First-principles data

WIr2Ag [P4/mmm] was studied in PET-MAD-S 1.6 (machine-learned potential), where its formation energy equals -0.01 eV per atom. When TiAl (P4/mmm) is measured, the formation enthalpy is -72.7 kJ/mol. gamma titanium aluminide was studied in PET-OMAD-S (machine-learned potential), where its formation energy equals -0.41 eV per atom. Within DFT-PBEsol, rhombohedral NaNS3 [R-3c, #167] is found to have a formation energy of 0.02 eV per atom. When Ta2C (P-3m1) is measured, the formation enthalpy is -210 kJ/mol (298.15 K). Within DFT-r2SCAN, α-tantalum hemicarbide is found to have a formation energy of -0.73 eV per atom.